Calculated properties

Sc4Fe2PdHg in R-3m by r²SCAN → E_f -0.26 eV atom⁻¹
ScTeBr in Pmmn by HSE06 → theoretical E_g^dir 1.39 eV
BiAlTe3 in R3m by r2SCAN+rVV10 → magnetization M 0.00 μ_B/atom
CsKSe in R-3m by GGA-PBE → magnetization M 0.00 μ_B/atom
CsIO4 in P4/nbm by r²SCAN → crystal density 3.99 g/cm3, formation energy ΔE_cp relative to the most competing phases 130 meV atom⁻¹, cohesive energy E_c 2.94 eV atom⁻¹ [expt.: CsIO4 (Pnma): density 4.26 g/cm³]
ReAlGe in I4mm by r²SCAN → magnetization M 0.00 μ_B/atom
NaHoF₄ (sodium holmium fluoride) in P3 by HSE06 → E_f -3.87 eV atom⁻¹ [expt.: NaHoF4 (alloy, P-6): formation enthalpy -2308 kJ/mol (298 K, oxide melt solution calorimetry)]
Ni2MnS2 in P-3m1 by r2SCAN+rVV10 → highest magnetic moment on any atom 4.12 Bohr magnetons, saturation magnetisation μ_0M_s 0.53 T, absolute spin polarisation at the Fermi level 66 %, magnetic energy difference ΔE = E_other − E_FM (lowest-energy other order) 32 meV per magnetic atom